Calculations on AgAsLiMnTe4 (space group I-4) with DFT-r2SCAN yield a volume of 31.3 Å³/atom. With DFT-PBEsol, we obtain for the lithium actinium antimonide Li3AcSb2 (space group P-3m1) a volume of 23.7 Å³/atom. Calculations on the chromium telluride Cr3Te4 (space group R-3) with HISS yield a volume of 22.4 Å³/atom. In experiments on Ag3P11 (Cm) at ambient pressure, the volume is 20.31 Å³/atom (diffraction). With DFT-HSE06, we obtain for the silver phosphide Ag3P11 (space group Cm) (1.5 GPa) a volume of 20.1 Å³/atom. With DFT-r2SCAN, we obtain for the cadmium tin oxide CdSnO3 (space group R-3c) (-1% biaxial strain parallel to (0001)) a volume of 12.3 Å³/atom. Calculations on NaAsF4 (space group Pmn21) with DFT-PBEsol yield a volume of 12.1 Å³/atom. Calculations on C2N3Ti5 (space group Immm) with DFT-r2SCAN yield a volume of 9.7 Å³/atom. Calculations on F (space group Cmce) (at 4 GPa) with HSE06+D3 yield a volume of 11.9 Å³/atom.